With r2SCAN+D4, we obtain for Mn2Al3Si3O11(OH)3 (P21/m) a computed least direct gap of 3.73 eV.
Calculations on CrPdO$_{2}$ (R$\bar{3}$m) with PBE+U (remark: in its own antiferromagnetic order) yield a magnetic moment of 0.00 μB/atom.
With optB88-vdW, we obtain for rhombohedral bismuth telluride (R$\bar{3}$m) an isotropic shear modulus of 16.8 GPa, an isotropic Young's modulus of 41.8 GPa, an isotropic Poisson's ratio of 0.244, an elastic constant C11 of 63.1 GPa, an elastic constant C12 of 16.6 GPa and an elastic constant C13 of 17.8 GPa. In experiments on it, the shear modulus is 18 GPa (polycrystal, 300 K, resonant ultrasound), the Young's modulus is 32 GPa, the C11 is 68.47 GPa (single crystal, 300 K), the C12 is 21.8 GPa (280 K, ultrasound) and the C13 is 27.04 GPa (single crystal, 300 K, sound velocity).
Calculations on C15 Co$_{2}$Zr with revPBE+D3 yield a formation energy of -0.38 eV/atom. As measured, it has a formation enthalpy of -107 kJ/mol (298 K, direct synthesis calorimetry).
Calculations on bixbyite scandium oxide with r2SCAN0 yield an electronic permittivity of 3.75. When it is measured, the electronic permittivity is 4 (from n squared).
With r2SCAN+D4, we obtain for beryl (Be$_{3}$Al$_{2}$Si$_{6}$O$_{18}$) an isotropic shear modulus of 79.1 GPa, an isotropic Young's modulus of 208 GPa, an isotropic Poisson's ratio of 0.312, an elastic constant C11 of 312 GPa, an elastic constant C12 of 131 GPa and an elastic constant C13 of 122 GPa. As measured, it has a shear modulus of 78.76 GPa (beryl, single crystal, 298 K, sample of density 2.724 g/cm3, Hill average from single-crystal elastic constants, ultrasonic pulse), a Poisson's ratio of 0.306 (beryl, single crystal, 298 K, sample of density 2.724 g/cm3, Hill average from single-crystal elastic constants, ultrasonic pulse), a C11 of 280 GPa (beryl, single crystal, 298 K), a C12 of 128.9 GPa (hexagonal, single crystal, 298 K) and a C13 of 118.5 GPa (hexagonal, single crystal, 298 K).
Calculations on T′-neodymium cuprate with LAK yield a formation energy of -2.87 eV/atom.
Calculations on CeB$_{6}$ (cerium hexaboride) (Pm$\bar{3}$m) with RPBE yield a spin moment of Ce of 0.79 μB. When it is measured, the ordered moment is 0.7 μB (CaB6 type, for Ce, 1.3 K).
With DFT (PBE), we obtain for Pt$_{2}$Pr (Fd$\bar{3}$m) a formation energy of -1.02 eV/atom.
With vdW-DF3-opt2, we obtain for LaTe3 (Cmcm) a formation energy of -1.10 eV/atom.
Calculations on tetragonal AuCsCl$_{3}$ perovskite (I4/mmm) with HSE06 hybrid DFT yield a computed least direct gap of 1.89 eV.
With r2SCANh, we obtain for MgCr$_{2}$O$_{4}$ (magnesium chromite) (Fd$\bar{3}$m) a spin moment of Cr of 2.44 μB. In the lab, it shows an ordered moment of 2.63 μB (for Cr, 4.2 K).
Calculations on antifluorite potassium selenide (Fm$\bar{3}$m) with PBE0 yield a computed least direct gap of 3.77 eV.
With vdW-DF-cx, we obtain for B2 NiAl (Pm-3m) a volume of 11.8 Å³/atom. When it is measured, the volume is 11.96 Å³/atom (diffraction).
With DFT (PBE), we obtain for layered VLiO$_{2}$ a lattice constant a of 2.865 Å and a lattice constant c of 14.888 Å. In experiments on it, a = 2.83, c = 14.87 Å (298 K).
With BEEF-vdW, we obtain for HoAu2 (I4/mmm) a volume of 21.5 Å³/atom. Measurements on it find a volume of 20.15 Å³/atom (diffraction).
With r2SCAN+D3, we obtain for CoPt3 (Pm-3m) an isotropic shear modulus of 102 GPa, an isotropic Young's modulus of 271 GPa, an isotropic Poisson's ratio of 0.323, an elastic constant C11 of 355 GPa, an elastic constant C12 of 204 GPa and an elastic constant C13 of 204 GPa. In the lab, it shows a C11 of 297 GPa (L12 ordered (Cu3Au type), single crystal, 300 K, inelastic neutron scattering).
Calculations on hexagonal Laves phase Os$_{2}$Y with r2SCAN+rVV10 yield a formation energy of -0.31 eV/atom. Measurements on it find a formation enthalpy of -74.4 kJ/mol (powder, direct synthesis calorimetry at 1473 K).
With HSE06 with spin-orbit coupling, we obtain for beta-GeS2 (P21/c) (on the r2SCAN+rVV10 structure) a computed band gap of 3.47 eV. In the lab, GeS2 (phase not stated) shows a band gap of 3.4 eV.
Calculations on wurtz-stannite CdLi$_{2}$GeS$_{4}$ with HSE06 hybrid DFT yield a computed band gap of 3.49 eV. When it is measured, the optical gap is 3.1 eV (at an unstated temperature, by diffuse reflectance).
Calculations on marcasite-type ruthenium diantimonide (r2SCAN-optimized structure) with LC-ωPBE yield a computed band gap of 4.59 eV. Measurements on it find a band gap of 0.3 eV (powder, 300 K, thermal activation of conductivity).
With PBE0, we obtain for W$_{2}$YbLiO$_{8}$ (P2/c) a computed least direct gap of 5.36 eV.
With r2SCAN+D4, we obtain for rock-salt sodium fluoride a longitudinal speed of sound of 5.97 km/s, a transverse speed of sound of 3.53 km/s and a Debye temperature of 504 K. Experiment gives it a longitudinal speed of sound of 5.666 km/s (isotropic speed), a transverse speed of sound of 3.33 km/s (isotropic speed) and a Debye temperature of 492 K (NaCl structure, 298 K, from elastic constants).
With HSE06 with spin-orbit coupling, we obtain for RbScSe$_{2}$O$_{6}$ (P6$_{3}$mc) (r2SCAN-optimized structure) a computed least direct gap of 5.95 eV. As measured, it has an optical gap of 4.9 eV (298 K, UV-vis diffuse reflectance).
With HSE06+D3, we obtain for delta-titanium nitride a formation energy of -1.99 eV/atom. In experiments on TiN (Fm-3m), the formation enthalpy is -338 kJ/mol (cubic, 298 K).
Calculations on 2H-molybdenum diselenide with r2SCAN-L yield a lattice constant a of 3.331 Å and a lattice constant c of 13.643 Å. Experiment gives MoSe2 (P63/mmc) a = 3.292, c = 12.936 Å (X-ray diffraction).
With PBE+U, we obtain for Fe$_{2}$BP$_{3}$O$_{12}$ (P6$_{3}$/m) a computed band gap of 2.34 eV.
Calculations on wurtzite CdSe (P63mc) with PET-MAD, harmonic, on a structure that the potential relaxed and DFT didn't (remark: without LO-TO splitting) yield a highest zone-center phonon of 184 cm-1.
Calculations on MnSiO$_{3}$ (manganese metasilicate) (P2$_{1}$/c) with DFT (PBE) yield a volume of 12.2 Å³/atom. In the lab, MnSiO3 (P21/c) shows a volume of 11.39 Å³/atom (diffraction).
Calculations on ZnBi$_{2}$B$_{2}$O$_{7}$ (Pba2, No. 32) with PBE0 yield an isotropic shear modulus of 49.9 GPa, an isotropic Young's modulus of 128 GPa, an isotropic Poisson's ratio of 0.279, an elastic constant C11 of 168 GPa, an elastic constant C12 of 56.8 GPa and an elastic constant C13 of 65.7 GPa.
With HSE06 hybrid DFT, we obtain for CsCl-type RhY a volume of 20.0 Å³/atom. Experimentally, it has a volume of 19.77 Å³/atom (diffraction).
With r2SCAN+U, we obtain for ferberite (iron tungstate) (P2/c) a volume of 11.3 Å³/atom. In the lab, FeWO4 (P2/c) shows a volume of 11.66 Å³/atom (diffraction).